| Crystal | Symmetry | System | Functional | Remark | Result | measured |
|---|---|---|---|---|---|---|
| Hf5Ga2C3 | R-3m, rhombohedral | 8 GPa | HSE06 | - | atomic volume 14.9 Å³/atom | - |
| Al3PSb2 | I-4m2, tetragonal | 1.5 GPa | PET-OMat-S (machine-learned potential) | - | atomic volume 26.1 Å³/atom | - |
| TaNiCuSi2 | I-4m2, tetragonal | - | HSE06 | without LO-TO splitting | highest-frequency Γ mode without LO–TO splitting 582 cm^-1 | - |
| Cd5HgS4Se2 | P3m1, trigonal | - | PBEsol | - | bulk modulus 57 GPa | - |
| Cd6HgSe3Te4 | R3m | - | Stillinger-Weber (force field) | without LO-TO splitting | highest-frequency Γ mode without LO–TO splitting 243 cm^-1 | - |
| L12 Fe3Pt | Pm-3m | +3% biaxial strain in the (111) plane | MEAM (force field) | - | atomic volume 13.0 Å³/atom | unstrained Fe3Pt (Pm-3m): volume 14.49 Å³/atom (diffraction) |
| Ga2SeTe2 | Cc, monoclinic | -1% (010) biaxial strain | MACE-MPA-0 (machine-learned potential) | - | energy difference ΔE with respect to the unstrained lattice 0.995 meV/atom; avg. in-plane stress (+ = tension) -0.525 GPa | - |
| Hf3WAl2 | P-3m1, trigonal | - | PBEsol | - | atomic volume 18.1 Å³/atom | - |
| Ti5Co | P4/mmm | - | PBEsol | - | S-wave velocity of the polycrystalline material 3.043 km/s; θD from the mean sound velocity 409.8 K | - |
| CuMg2As2O8 | P-1, triclinic | - | PBEsol+SOC | - | magnetic moment per atom 0.08 μ_B/atom | - |
| Cd4S2SeTe | P3m1, trigonal | - | LDA | doubtful: it includes the strain energy of another functional's geometry | formation enthalpy -0.52 eV/atom | - |
| HfNbC2 | R-3m, rhombohedral | - | PBEsol+DMFT | - | computed bandgap energy 0.00 eV | - |